When the (11-20) surface of LaI in P63/mmc (6.0 Å film) is calculated with GGA-PBE, the average nearest-neighbor distance ⟨d_NN⟩ is 3.284 Å, the slab thickness d between the centres of the outermost atoms is 4.442 Å and the shortest interatomic distance is 3.212 Å.

When a sheet of 4Hb-TaSe2 in P63/mmc (1 layer) is calculated with LDA, the electronic DOS in a window of about ±0.2 eV centered on the Fermi energy is 0.615 states/eV per atom.

When a neutral vacant H site (12-fold site) in Sr2H3I in P-3m1 (periodic cell with 24 atoms) is calculated with r²SCAN, the total magnetic moment per cell is 1 μ_B and the highest spin moment of any atom is 0.028 μ_B.

We ran PET-OMat-S (machine-learned potential) on HfZrAs4 in Pmn2_1 and found that its V/N is 19.2 Å3/atom.

When neutral Xe in an interstitial position in NaYbS2 in R-3m (28-atom cell, μ_i = μ_i(pure element)) is calculated with r²SCAN, the defect formation enthalpy ΔH_f is 5.97 eV.

When WMoS2Se2 (alloy, P63/mmc) is measured, the optical gap is 1.74 eV (nanostructure, UV-Vis absorbance). We ran HSE06@PBE on a two-dimensional crystal of WMoS2Se2 in Cm (1L nanosheet) and found that its computed band-gap energy is 2.05 eV.

We ran PBE+D3 on In2Ga2AlP5 in Cm and found that its heat of formation is -0.40 eV per atom.

We ran PET-OMat-S (machine-learned potential) on Sb at the Mg position in MgZnO2 in R-3m (-1.6% (0001) biaxial strain ({111} of the parent cubic lattice), 1 out of 7 replaced) and found that its substitution energy is 7.47 eV.

We ran PBEsol+D3 on a (110) surface slab of InSb (thickness ≈ 9 Å) and found that its EA is 3.87 eV.

When KFeCl3 in Pnma is calculated with LDA (remark: doubtful: it includes the strain energy of another functional's geometry), the heat of formation is -1.46 eV per atom.

We ran PET-OMAD-S (machine-learned potential) on Ca4SiI3Br in P-43m and found that its largest normal-mode wavenumber at the simulation cell's Brillouin-zone center is 237.8 cm⁻¹.

When a (110) surface slab of BaTe (~10 Å thick, outermost Ba replaced by Ca) is calculated with PW91, the EA is 3.08 eV.